Y2PdAg in P4/mmm, #123, -1% biaxial strain in the (110) plane by r²SCAN -> strain normal to the (110) plane 1.032 %
cubic SrF2, +3% shear strain between [001] and [110] by r²SCAN -> lowest optical phonon at the zone centre (negative if imaginary) 215.3 cm⁻¹, mean lattice thermal conductivity at 300 K 10.04 W/(m K), mean lattice thermal conductivity at 300 K with a single isotope of each element 10.05 W/(m K); vs measured: unstrained SrF2 (Fm-3m): thermal conductivity 0.1 W/(cm K)
2H-MoTe2, -1.5% uniaxial strain along [1-100] by r²SCAN0 -> calculated smallest direct gap 2.236 eV; vs measured: MoTe2 (P63/mmc): smallest direct gap 1.06 eV (roughly, as the A exciton's energy, at an unstated temperature, by spectroscopic ellipsometry, on exfoliated multilayer flakes)
Ag2ZnTiTe4 in I-4, #82 by HSE -> electron effective mass 0.59 electron masses
BeGaAlSe4 in I-4, +0.8% biaxial strain in the (001) plane by r²SCAN+D3(BJ) -> energy relative to the unstrained cell 0.731 meV/atom, mean in-plane stress, positive in tension 0.655 GPa
ordered Sn0.5Ge0.4Si0.1 in Imm2, #44, at 4 GPa by r²SCAN (remark: without LO-TO splitting) -> highest zone-center phonon 364 cm⁻¹
MgSbSe2I in C2/m, #12 by r²SCAN -> shortest distance from I to its first shell of neighbours 2.845 Å, longest distance from I to its first shell of neighbours 2.845 Å
ordered InAl0.5Ga0.5NSb in Pm, #6 by GGA-PBEsol -> bulk modulus 44 GPa
zinc-blende MgTe by GGA-PBEsol -> mean lattice thermal conductivity at 300 K 11.16 W/(m K), mean lattice thermal conductivity at 300 K with a single isotope of each element 11.51 W/(m K)
Ti6Ni4InGa in I4/mmm by GGA-PBEsol -> density of states within about 0.4 eV of the Fermi level 1.096 states/eV per atom, shear modulus (Hill average) 49.12 GPa, Young's modulus (Hill average) 132.4 GPa, highest zone-centre vibration of the computed cell 313.2 cm⁻¹, energy of mixing from Ti3Ni2Ga and Ti3Ni2In in the P4/mmm structure 10.29 meV/atom, Poisson's ratio (Hill average) 0.348
Sr2ZnTe2F2 in P-4m2, #115 by DFT-LDA -> bulk modulus 56 GPa
BiSbIn2O6 in Pmn21, #31 by GGA-PBEsol -> electron effective mass 0.62 electron masses